First-principles data

r²SCAN+D3(BJ) run on BiAs₇Se₁₂ in No. 6 finished: length of lattice vector a = 11.33 angstrom, unit-cell parameter b = 3.755 angstrom, unit-cell parameter c = 11.93 angstrom, density = 5.498 g/cm^3, ⟨dNN⟩ = 2.455 angstrom, ∠(a, c) of the conventional cell = 90.87 deg
r²SCAN+rVV10 run on Mo₃VTe₈ in No. 25 finished: length of lattice vector a = 3.549 angstrom, unit-cell parameter b = 14.07 angstrom, unit-cell parameter c = 6.179 angstrom, density = 7.319 g/cm^3, ⟨dNN⟩ = 2.712 angstrom
PBEsol run on GdOCl in No. 129, under uniaxial strain of +1.5% in the [001] direction finished: length of lattice vector a = 3.887 angstrom, unit-cell parameter c = 6.742 angstrom, density = 6.806 g/cm^3, ⟨dNN⟩ = 2.527 angstrom, shortest Cl–neighbor distance in the first coordination shell = 3.057 angstrom, longest Cl–neighbour distance in the first coordination sphere = 3.887 angstrom; vs measured: unstrained GdOCl (PbFCl type, P4/nmm): a = 3.95, c = 6.672 Å
r2SCAN run on SrNi₂P₂ in No. 139 finished: length of lattice vector a = 3.886 angstrom, unit-cell parameter c = 11.13 angstrom, density = 5.275 g/cm^3, ⟨dNN⟩ = 2.429 angstrom
r²SCAN+rVV10 run on ZnSnSSe in P63mc, -1% biaxial strain in the (0001) plane finished: length of lattice vector a = 3.886 angstrom, unit-cell parameter c = 15.80 angstrom, density = 4.743 g/cm^3, ⟨dNN⟩ = 2.479 angstrom, shortest Sn–neighbor distance in the first coordination shell = 2.608 angstrom, longest Sn–neighbour distance in the first coordination sphere = 2.782 angstrom
r2SCAN run on Pt3In2 in P63/mmc, -3% uniaxial strain along [1-100] finished: length of lattice vector a = 5.511 angstrom, unit-cell parameter c = 13.95 angstrom, density = 14.44 g/cm^3, ⟨dNN⟩ = 2.740 angstrom, shortest In–neighbor distance in the first coordination shell = 2.733 angstrom, longest In–neighbour distance in the first coordination sphere = 2.912 angstrom; vs measured: unstrained Pt3In2 (hexagonal Pt3Tl2 type, P63/mmc): a = 5.576, c = 13.692 Å (300 K, x-ray powder diffraction)
HSE06+D3 run on TiSn₃SSe₇ in No. 156, +1.5% isotropic strain within the (0001) plane finished: length of lattice vector a = 3.786 angstrom, unit-cell parameter c = 24.84 angstrom, density = 5.325 g/cm^3, ⟨dNN⟩ = 2.653 angstrom, shortest Se–neighbor distance in the first coordination shell = 2.599 angstrom, longest Se–neighbour distance in the first coordination sphere = 2.692 angstrom
r²SCAN+rVV10 run on ordered WPbS₂.₅Se₁.₅ in No. 156, 2 GPa finished: length of lattice vector a = 3.540 angstrom, density = 7.680 g/cm^3, ⟨dNN⟩ = 2.579 angstrom, shortest W–neighbor distance in the first coordination shell = 2.466 angstrom, longest W–neighbour distance in the first coordination sphere = 2.572 angstrom, volume strain εV = -4.796 %